Calculated properties

At the PBEsol level, Cd2HgSeTe2 in P3m1 shows a volume of 32.3 Å³/atom.
According to HSE06, tetragonal Fe2CoPtNi2 in P4mm, tetragonal (-0.8% biaxial strain parallel to (110)) (remark: doubtful: it relaxed to a cell whose proportions differ from the given one's by over 8%) has a volume of 12.6 Å³/atom.
Measurements on CsCdCl3 (Pm-3m) find a volume of 28.12 Å³/atom (diffraction). At the MACE-MPA-0 (machine-learned potential) level, cubic CsCdCl3 in Pm-3m shows a volume of 30.5 Å³/atom.
According to MACE-MPA-0 (machine-learned potential), cubic Ba2AuP in Fm-3m, cubic has a volume of 31.4 Å³/atom.